L12 ScPt3 by LDA → volume 15.1 A^3/atom; vs measured: volume 15.50 Å³/atom (diffraction)
PbBi2Te4 (I-4m2, no. 119), under 6 GPa by optB88-vdW → volume 33.1 A^3/atom
GaPO4 (I-4, no. 82) by SevenNet-l3i5+D3(BJ) (machine-learned potential) → volume 14.7 A^3/atom; vs measured: GaPO4 (P3121): volume 12.74 Å³/atom (293 K, diffraction)
HfTi6C7 (R-3m, no. 166) by GFN1-xTB (tight binding) → volume 10.1 A^3/atom
Mg3CTe (Pm-3m, no. 221) by PBE → volume 18.2 A^3/atom
orthorhombic BaTiO3, under 5 GPa by MACE-MPA-0 (machine-learned potential) → volume 12.9 A^3/atom; vs measured: BaTiO3 (Amm2) at ambient pressure: volume 12.87 Å³/atom (diffraction)
VTiNbO6 (Cm, no. 8) by MACE-MPA-0 (machine-learned potential) → volume 12.2 A^3/atom
3C-SiC (F-43m, no. 216), under 10 GPa by PBEsol → volume 9.9 A^3/atom; vs measured: SiC (F-43m) at ambient pressure: volume 10.35 Å³/atom (diffraction)
W2MoO9 (Cmmm, no. 65), [010] axis strained uniaxially by -2% by PBE → volume 15.1 A^3/atom
KNaI2 (R-3m, no. 166) by PET-MAD-S 1.6 (machine-learned potential) → volume 38.3 A^3/atom
RuVO4 (Cmmm, no. 65), +3% (001) biaxial strain by PET-OMAD-S (machine-learned potential) → volume 10.3 A^3/atom
Cs2LaYZn2Te6 (C2/m, no. 12), [001] axis strained uniaxially by -1% by PET-OMat-S (machine-learned potential) → volume 38.9 A^3/atom
Al4Te2SeS (P3m1, no. 156) by PBE+D3(BJ) → volume 26.6 A^3/atom
B2 ScRu (Pm-3m, no. 221) by PBE → volume 16.5 A^3/atom; vs measured: volume 16.43 Å³/atom (diffraction)
CoNiGeSi (P4mm) by SevenNet-0 (machine-learned potential) → volume 12.3 A^3/atom
SnSSe (P-3m1, no. 164) by PBE+D3(BJ) → volume 23.0 A^3/atom
Co6TiSiGe5 (P6mm, no. 183), under 15 GPa by LDA → volume 11.2 A^3/atom
PtMgPb (Imma, no. 74) by PBE → volume 21.3 A^3/atom
alpha-WB, -2% (001) biaxial strain by LDA → volume 9.9 A^3/atom; vs measured: unstrained WB (I41/amd): volume 10.27 Å³/atom (diffraction)
SiZr2TiO8 (C2/m, no. 12) by MACE-MPA-0 (machine-learned potential) → volume 11.2 A^3/atom
Hf3MoN4 (Imm2, no. 44) by PET-OMat-S (machine-learned potential) → volume 11.2 A^3/atom
TaMoC2 (R-3m), at 6 GPa by PET-MAD-S 1.6 (machine-learned potential) → volume 10.5 A^3/atom
In4PAs3 (Pmm2) by GFN1-xTB (tight binding) → volume 27.7 A^3/atom
C15 Mg2La (Fd-3m) by r2SCAN → volume 28.2 A^3/atom; vs measured: volume 28.49 Å³/atom (295 K, diffraction)
TiTa5Ir6 (P2/m, no. 10), under 12 GPa by PET-OMat-S (machine-learned potential) → volume 15.3 A^3/atom
Hf2ZrTiO8 (I-42m) by WC → volume 10.8 A^3/atom
Ge3Si5 (P3m1, no. 156), -2% (0001) biaxial strain by PBE+rVV10L → volume 20.8 A^3/atom
Na2Hg (I4/mcm, no. 140) by revPBE → volume 29.0 A^3/atom
LaScTa2O8 (Cm, no. 8), [100] axis strained uniaxially by -1% by MACE-MPA-0 (machine-learned potential) → volume 13.8 A^3/atom
Fe2CoNiB2 (Fmm2, no. 42), +2.25% (001) biaxial strain by LDA → volume 8.4 A^3/atom
NbPtNi2Si4 (Pm, no. 6) by PET-OMat-S (machine-learned potential) → volume 14.4 A^3/atom
MoAg (Cmmm, no. 65), [100] axis strained uniaxially by +2.4% by PBE → volume 16.6 A^3/atom